DFT results

Formula	Space group	System	experiment	Functional	Remark	Result
CuCo3Al2	P4/mmm	-	-	r²SCAN	-	D(E) averaged from about 0.4 eV below to about 0.4 eV above E_F 0.713 states/eV per atom; spin polarization around the Fermi energy -59.36 %; maximum spin magnetic moment on a single atom 1.164 μB
Ti4SnC2Se	P-6m2	-	-	r2SCAN+D3(BJ)-ATM+SOC	-	D(E) averaged from about 0.4 eV below to about 0.4 eV above E_F 0.419 states/eV per atom
YNi4Ga6	P-6m2	v_Ni^0 center (9-fold site), 33-site supercell	-	r²SCAN	-	D(E) averaged from about 0.4 eV below to about 0.4 eV above E_F 0.362 states/eV per atom
ZrB2 (zirconium boride)	P-3m1	-	-	r²SCAN	-	D(E) averaged from about 0.4 eV below to about 0.4 eV above E_F 0.092 states/eV per atom
MnPdP	P4/nmm	v_Pd^0 center, 24-site supercell	-	LAK	-	D(E) averaged from about 0.4 eV below to about 0.4 eV above E_F 0.437 states/eV per atom; spin polarization around the Fermi energy -10.82 %; total magnetization of the cell 17.82 μB; maximum spin magnetic moment on a single atom 2.596 μB
γ′-trinickel aluminide	Pm-3m	-	ordered moment = 0.075 μB (cubic Cu3Au type (L1_2), for Ni, magnetisation)	LDA	-	D(E) averaged from about 0.4 eV below to about 0.4 eV above E_F 1.072 states/eV per atom; spin polarization around the Fermi energy -13.58 %; maximum spin magnetic moment on a single atom 0.159 μB
Mg6CrS8	Fm-3m	O_i^0 center, 30-site supercell	-	OFR2	-	D(E) averaged from about 0.4 eV below to about 0.4 eV above E_F 0.417 states/eV per atom; spin polarization around the Fermi energy 48.71 %; total magnetization of the cell 4.137 μB; maximum spin magnetic moment on a single atom 2.681 μB
Zr5Al2Sb	Fmmm	Sn_Sb center, 1 out of 4	-	r²SCAN	-	D(E) averaged from about 0.4 eV below to about 0.4 eV above E_F 1.069 states/eV per atom
ZrPtPd2	P4/mmm	Ti_Zr center, 1 out of 8	-	r2SCAN+SOC	doubtful: the average over energy may be far from the value at the Fermi level itself, and can even change the other way	D(E) averaged from about 0.4 eV below to about 0.4 eV above E_F 0.454 states/eV per atom
La5Zn2Te	I4/mcm	-	-	TM	-	D(E) averaged from about 0.4 eV below to about 0.4 eV above E_F 1.181 states/eV per atom
Rh3GeBi2	Cm	Pb_Bi center, 1 out of 12	-	HISS	-	D(E) averaged from about 0.4 eV below to about 0.4 eV above E_F 0.377 states/eV per atom
SrIrCoO6	P312	-	-	optB88-vdW	-	D(E) averaged from about 0.4 eV below to about 0.4 eV above E_F 0.697 states/eV per atom
NbB3	C2/c	-	-	LDA	-	D(E) averaged from about 0.4 eV below to about 0.4 eV above E_F 0.247 states/eV per atom
Ca2Y4Ag3	Amm2	-	-	r²SCAN	-	D(E) averaged from about 0.4 eV below to about 0.4 eV above E_F 0.885 states/eV per atom; enthalpy of mixing ΔH_mix from the P-62m end members Ca2Ag and Y2Ag 61.42 meV atom⁻¹
TiNb2Si2	P4/mbm	In_Si center, 1 out of 12	-	r2SCAN+SOC	-	D(E) averaged from about 0.4 eV below to about 0.4 eV above E_F 0.324 states/eV per atom
NbO (niobium(II) oxide)	Pm-3m	Rh_Nb center, Rh doping level: 8.33%	-	r²SCAN	-	D(E) averaged from about 0.4 eV below to about 0.4 eV above E_F 0.369 states/eV per atom; spin polarization around the Fermi energy 2.08 %; total magnetization of the cell 1.138 μB; maximum spin magnetic moment on a single atom 0.923 μB
LaAu10Ag2	P-1	Ni substituting for Au (site 5 of 6), 1 in 20	-	PBEsol	-	D(E) averaged from about 0.4 eV below to about 0.4 eV above E_F 0.359 states/eV per atom
Pd6Ge2As	P31m	Pb_Ge center, 1 out of 12	-	PBEsol	-	D(E) averaged from about 0.4 eV below to about 0.4 eV above E_F 0.247 states/eV per atom
PdSn6Bi2	P31m	Pb_Bi center, 1 out of 6	-	HSEsol	-	D(E) averaged from about 0.4 eV below to about 0.4 eV above E_F 0.377 states/eV per atom
CuAu3Ag6	C2	-	-	PBEsol	doubtful: the k-mesh, or the interpolation on it, may be too coarse	D(E) averaged from about 0.4 eV below to about 0.4 eV above E_F 0.263 states/eV per atom
Ba2PtSi	R3m	-	-	r2SCAN+SOC	-	D(E) averaged from about 0.4 eV below to about 0.4 eV above E_F 0.738 states/eV per atom
InGaAlSb3	Amm2	Si_Al center, 1 out of 4	-	PBEsol+D3(BJ)	-	D(E) averaged from about 0.4 eV below to about 0.4 eV above E_F 0.384 states/eV per atom
LaZr2Ir2	I4/mmm	-	-	vdW-DF-C09	-	D(E) averaged from about 0.4 eV below to about 0.4 eV above E_F 0.764 states/eV per atom
CaAuIn2	Cmcm	-	-	HSE06	-	D(E) averaged from about 0.4 eV below to about 0.4 eV above E_F 0.265 states/eV per atom
HfTiSe3Te	P21/m	neutral Se interstitial, 24-atom cell	-	HISS	-	D(E) averaged from about 0.4 eV below to about 0.4 eV above E_F 0.161 states/eV per atom
Sc4GeS2	P21/m	-	-	HSEsol	-	D(E) averaged from about 0.4 eV below to about 0.4 eV above E_F 0.450 states/eV per atom
CoPt4Ni3	C2/m	Ni_Pt^0 center (next to 6 Ni and 6 Pt), 24-site supercell	-	r²SCAN	-	D(E) averaged from about 0.4 eV below to about 0.4 eV above E_F 0.740 states/eV per atom; spin polarization around the Fermi energy -53.65 %; total magnetization of the cell 17.61 μB; maximum spin magnetic moment on a single atom 2.110 μB
Ti2MoPd	Fm-3m	Pd_Ti^0 center, 32-site supercell	-	r2SCAN+SOC	-	D(E) averaged from about 0.4 eV below to about 0.4 eV above E_F 0.647 states/eV per atom
Ba3Pt4Zn7	P-1	-	-	BEEF-vdW	-	D(E) averaged from about 0.4 eV below to about 0.4 eV above E_F 0.440 states/eV per atom
hR24-tungsten triboride	-	-	-	LDA	-	D(E) averaged from about 0.4 eV below to about 0.4 eV above E_F 0.098 states/eV per atom
Sn2S3Te	Pm	-	-	optB88-vdW	-	D(E) averaged from about 0.4 eV below to about 0.4 eV above E_F 0.184 states/eV per atom
hexagonal Mn3Sn	-	In_Sn center, 1 out of 6	-	HSE06	doubtful: the result may owe much to the strain of another method's geometry	D(E) averaged from about 0.4 eV below to about 0.4 eV above E_F 0.500 states/eV per atom; spin polarization around the Fermi energy -52.57 %; total magnetization of the cell 72.14 μB; maximum spin magnetic moment on a single atom 4.089 μB